Simulation summary

Ga4AsN3 (P-43m)
functional: PBE
unit-cell parameter a: 4.860 Å
crystal density: 5.725 g/cm³
⟨dNN⟩: 2.079 Å

V2WCo9 (R3m)
functional: PBE
unit-cell parameter a: 5.022 Å
cell length c: 18.26 Å

rhombohedral BiFeO3, +0.5% biaxial strain parallel to (0001)
functional: PBE
unit-cell parameter a: 5.647 Å
cell length c: 13.97 Å
crystal density: 8.082 g/cm³
⟨dNN⟩: 2.028 Å
shortest Fe–X distance (X in the first shell): 1.958 Å
d_max from Fe to its first coordination shell: 2.175 Å
experiment: unstrained BiFeO3 (rhombohedral R3c): density 8.33 g/cm³ (powder, X-ray density, XRD Rietveld); unstrained BiFeO3 (R3c): a = 5.58, c = 13.857 Å (powder X-ray diffraction)

trigonal YScAl2O6 (P-3m1, trigonal)
functional: PBE
unit-cell parameter a: 3.359 Å
cell length c: 11.57 Å
crystal density: 4.169 g/cm³
⟨dNN⟩: 1.939 Å

tetragonal BaMgBiCl (P4/nmm, tetragonal), external pressure of 0.5 GPa
functional: PBEsol
unit-cell parameter a: 5.610 Å
cell length c: 8.833 Å
crystal density: 4.851 g/cm³
⟨dNN⟩: 2.719 Å
shortest Ba–X distance (X in the first shell): 3.045 Å
d_max from Ba to its first coordination shell: 3.625 Å

tetragonal Li3AgCl3Br (I4mm, tetragonal), uniaxial strain ∥ [110]: +1%
functional: PBE
unit-cell parameter a: 5.201 Å
cell length c: 12.10 Å
crystal density: 3.196 g/cm³
⟨dNN⟩: 2.522 Å
shortest Cl–X distance (X in the first shell): 2.399 Å
mean lateral strain ε_lat: -0.449 %

orthorhombic InGa2As3 (C2221, orthorhombic)
functional: PBEsol
unit-cell parameter a: 5.815 Å
b-axis lattice constant: 17.37 Å
cell length c: 5.801 Å
crystal density: 5.429 g/cm³
⟨dNN⟩: 2.484 Å

Pb2HfTiO6 (Pmm2)
functional: PBE
unit-cell parameter a: 4.054 Å
b-axis lattice constant: 8.012 Å
cell length c: 4.287 Å
crystal density: 8.786 g/cm³
⟨dNN⟩: 2.054 Å